NiPt (P$\bar{6}$m2, #187) by PET-OMat-S (machine-learned potential) -> cell volume per atom 13.5 Å^3/atom
Bi$_{2}$O$_{2}$S(100) surface (I4/mmm, #139), 7.6 Å film by SCAN -> ionization energy 5.15 eV
MoSi2-type Hf$_{2}$Cu(001) surface, 16.5 Å film by r2SCAN (remark: doubtful: it includes the strain energy of another functional's geometry) -> surface energy γ 2.77 J/m²
In$_{3}$AlN$_{4}$ (Pm, #6), Ar$_\text{i}^{0}$ center, 32-atom cell by PBEsol -> calculated maximum gap around the Fermi energy 0.282 eV, calculated HOMO-LUMO gap 0.282 eV
ScSbSe$_{2}$Te (R3m, #160) by MACE-MPA-0+D3(BJ) (machine-learned potential) -> cell volume per atom 26.2 Å^3/atom
Ca$_{2}$Al$_{3}$As$_{3}$ (P4mm, #99) by PBEsol -> a 4.157 Å, unit-cell edge length c 9.250 Å
NbSi$_{2}$ (P3$_{1}$12, #151) by PBEsol -> a 4.768 Å, unit-cell edge length c 6.573 Å
SnSi5Ge5C (Pm) by r2SCAN -> D(E) averaged from about 0.4 eV below to about 0.4 eV above E$_{F}$ 0.096 states/eV per atom, ΔH$_{mix}$ relative to SnSi$_{5}$Ge$_{6}$ (Pm) and SnSi$_{5}$C$_{6}$ (Pm) 184.0 meV per atom
Zn$_{2}$SeTe (P3m1, #156), Cd$_\text{Zn}$ center (next to 3 Se and 1 Te), 1 in 18 by HSE06@PBE -> calculated maximum gap around the Fermi energy 1.500 eV, calculated HOMO-LUMO gap 1.500 eV; vs lab value: undoped ZnSe0.5Te0.5 (alloy, F-43m): band gap 2.12 eV
CrF$_{3}$ (R$\bar{3}$c, #167), Zn$_\text{Cr}$ center, 1 in 8 by r2SCAN -> M$_{tot}$ per cell 20 Bohr magnetons, largest local spin magnetic moment μ$_{spin}$ 2.855 Bohr magnetons
α-GeSe (Pnma), sheet, 2 layers by rev-vdW-DF2 -> calculated energy gap 1.00 eV; vs lab value: GeSe (Pnma): band gap 1.26 eV (nanostructure, 4 layers, diffuse reflectance)
KI (Fm-3m), Se substituting for I, 1 in 16 by PBE -> a 7.168 Å, average distance from the dopant site to its 6 nearest neighbors 3.510 Å, per-atom volume change ΔV/V$_{0}$ -0.822 %
TaW$_{6}$(010) surface (Fmmm, #69), 11.2 Å film by r2SCAN -> D(E) averaged from about 0.2 eV below to about 0.2 eV above E$_{F}$ 0.618 states/eV per atom
NiFe (P-6m2), (11-20) surface, 4.9 Å film by MEAM (force field) -> surface energy γ 2.14 J/m²
hexagonal CuS(0001) surface, 21.6 Å film by PBE+D4 -> D(E) averaged from about 0.2 eV below to about 0.2 eV above E$_{F}$ 0.250 states/eV per atom
Mg2SSe (P3m1), (11-20) surface, 6.2 Å film by PBE -> electron affinity (EA) 3.14 eV